Simulation summary

r2SCAN+rVV10 gives Bi2O3 [Fd-3m] a V/N of 17 Å3/atom. In the lab, Bi2O3 (P-421c) shows a volume of 16.91 Å³/atom (diffraction). G0W0 with spin-orbit coupling predicts that MgZn<sub>2</sub>In<sub>3</sub>Al<sub>4</sub>SnSbN<sub>12</sub> [#1] has a theoretical bandgap energy of 2.5 eV. r2SCAN predicts that Na<sub>15</sub>Mg<sub>4</sub>Al<sub>7</sub>Sn<sub>4</sub>O<sub>30</sub>(001) [#5] (alternative termination) (remark: may be polar) has a surface formation energy of 3.0 J/m². r2SCAN predicts that La<sub>5</sub>RuS<sub>4</sub> [#87] has a compression modulus of 70 GPa. HSEsol predicts that ordered Mg<sub>3</sub>Zn<sub>8</sub>In<sub>0.5</sub>Ga<sub>0.5</sub>Te<sub>12</sub> [#1] (nonmagnetic calculation) has a theoretical bandgap energy of 1.4 eV. r2SCAN predicts that orthorhombic barium germanate has a density of 5.02 g cm⁻³, an energy above the convex hull of competing phases of 15 meV per atom and a cohesive energy of 5.37 eV atom⁻¹. When BaGeO3 (hexagonal) is measured, the density is 4.73 g/cm³. r2SCAN gives the (314) surface of V2WRe4Al [I4/mmm] a work function φ of 4.5 eV. RPBE predicts that the (001) surface of CuNi40IrTe32 [Pm] (remark: on the CuIrTe6 side of (001), nearest to Ir) has a RPBE energy barrier for dissociative chemisorption of H<sub>2</sub>(g) of 0.34 eV and an E<sub>TS</sub> for H<sub>2</sub> dissociation in RPBE of 0.34 eV.